Calculated properties

formula	symmetry	system	method	remark	calculated direct band gap [eV]	expt.
platinum(IV) selenide	-	sheet, +2.4% uniaxial strain in its plane, at right angles to a shortest lattice vector	PW91	-	1.474	-
hafnium orthosilicate	No. 88	on the lattice of HfGeO4	PBE	doubtful	4.724	-
BeZnSeTe	No. 156	+0.75% biaxial strain in the (0001) plane	PBE	-	1.261	-
AlGa2N3	No. 164	-	PBE	-	2.389	AlGa2N3 (alloy, P63mc): band gap = 4.09 eV (film, photoluminescence peak)